Task: estimate the PBEsol result for the Mg-Zr-Ru compound MgZrRu<sub>4</sub> [F-43m] (constrained to the MgZrFe<sub>4</sub> lattice).
Answer: minimum optical phonon frequency ω<sub>min</sub> at the Γ point (imaginary modes negative) 83.33 cm-1

Task: estimate the HLE17 result for CsHg<sub>2</sub>Li<sub>2</sub>RbTe<sub>4</sub> [Cmm2].
Answer: computed band gap 2.0 eV

Task: estimate the rSCAN result for SiSn [P-6m2].
Answer: computed band gap 0.4 eV

Task: estimate the LDA result for BiSb3STe5 [R3m].
Answer: mean atomic volume 30 Å³/atom

Q: What does PBEsol give for the strontium lead selenide SrPbSe<sub>2</sub> [P4/mmm]?
A: The minimum optical phonon frequency ω<sub>min</sub> at the Γ point (imaginary modes negative) is 38.85 cm-1.

Q: What does r2SCAN give for LiSb3O4Cl2 [Amm2] (+1% biaxial strain in the (100) plane)?
A: The computed band gap is 2.4 eV.

Task: estimate the MS-PBEl result for the calcium silver sulfide CaAg<sub>2</sub>S<sub>2</sub> [I4<sub>1</sub>/amd] (remark: doubtful: it includes the strain energy of another functional's geometry).
Answer: E<sub>form</sub> -0.8 eV per atom

Task: estimate the r2SCAN result for the Ta-Au-Mg compound Ta<sub>2</sub>AuMg [P4/mmm] (constrained to the Ta<sub>2</sub>AuAl lattice).
Answer: mean nearest-neighbour distance 2.860 angstrom and mean distance d<sub>avg</sub> of the 12 nearest atoms from the Mg site 2.886 angstrom

Q: What does SCAN+rVV10 give for ScRhSe [F-43m]?
A: The mean atomic volume is 18 Å³/atom.

Task: estimate the PET-OMat-S (machine-learned potential) result for the Nb-Ti-Mo compound Nb<sub>2</sub>TiMo<sub>2</sub> [I4/mmm].
Answer: mean atomic volume 17 Å³/atom

Task: estimate the r2SCAN result for the calcium silver antimonide CaAgSb [P6<sub>3</sub>mc].
Answer: mean atomic volume 25 Å³/atom
In the lab, CaAgSb (Pnma) shows a volume of 24.75 Å³/atom (diffraction).

Task: estimate the LAK result for the Cr-Ir compound CrIr<sub>3</sub> [Pm-3m] (biaxial ε<sub>∥</sub> = +0.75%, (110) plane).
Answer: computed band gap 0.0 eV

Q: What does LDA give for the Sc-Ag-Cd compound ScAgCd<sub>2</sub> [Fm-3m]?
A: The DOS within ~0.2 eV of E<sub>F</sub> is 0.417 states/eV per atom, the mean magnitude of the group velocity on the Fermi surface is 5.769 10⁵ m/s, the arithmetic mean of the Voigt and Reuss shear moduli is 31.37 GPa, the VRH-averaged elastic modulus E is 85.08 GPa, the elastic modulus C<sub>11</sub> is 109.7 GPa and the elastic modulus C<sub>12</sub> is 93.02 GPa.

Q: What does PBEsol+SOC give for MgCrBr6 [R-3]?
A: The net magnetic moment μ is 0.3 Bohr magnetons per atom.

Task: estimate the PBEsol result for the rubidium potassium magnesium arsenide RbKMg<sub>2</sub>As<sub>2</sub> [P4mm].
Answer: Debye temperature from elastic constants 256.2 K

Q: What does HSE06 give for Ti3Ir2NiAl3 [P-62m] (+4.5% biaxial strain in the (0001) plane, other dimensions held)?
A: The minimum optical phonon frequency ω<sub>min</sub> at the Γ point (imaginary modes negative) is 91.36 cm-1.